Simulation summary

SCAN run on ordered Cu2MgSi0.5Ge0.5Se1.5S2.5 (space group #8) finished: calculated electronic band gap = 1.07 eV
hybrid DFT (HSE06) run on Y2Ag2MgGa2 (space group #12) finished: calculated electronic band gap = 0.00 eV
hybrid DFT (HSE06) run on (010) ordered InAs0.2Sb0.8 surface (space group #8), 9.1 Å slab finished: calculated electronic band gap = 1.36 eV
hybrid DFT (HSE06) run on Mo2HfTaC2N2 (space group #12) finished: calculated electronic band gap = 0.00 eV
N12 run on FePd8CuNi (space group #8) finished: calculated electronic band gap = 0.00 eV
hybrid DFT (HSE06) run on Cs2LiFeCl6, thin (110)-oriented layer, ~14 Å thick, outermost Cl replaced by F finished: calculated electronic band gap = 3.05 eV
sX-LDA run on Ca3STe2 (space group P63/mmc), (10-10) surface, 7.3 Å film (remark: doubtful: the cells may differ in a second way, such as a distortion that only some of them made, so their differences needn't come from the stated change) finished: calculated electronic band gap = 0.84 eV
DFT (LDA) run on (110) CaHf4Zn5 surface (space group #123), 7.0 Å slab finished: calculated electronic band gap = 0.00 eV
hybrid DFT (HSE06) run on double perovskite Ca2FeOsO6 (space group #14) (remark: doubtful: the run may have ended in a false, metastable or unconverged electronic or spin state) finished: calculated electronic band gap = 1.14 eV; vs experimental value: band gap = 1.2 eV
DFT (r2SCAN) run on (100) ordered GeS0.5Te0.5 surface (space group #11), 5.8 Å slab (remark: doubtful: the cell's symmetry or starting geometry may have kept it from a lower structure) finished: calculated electronic band gap = 1.11 eV
hybrid DFT (HSE06) run on ordered Hf0.5Ti0.5Ag (space group #99) finished: calculated electronic band gap = 0.00 eV
HSEsol run on (001) Hf2Sb surface (space group #139), 18.9 Å slab finished: calculated electronic band gap = 0.00 eV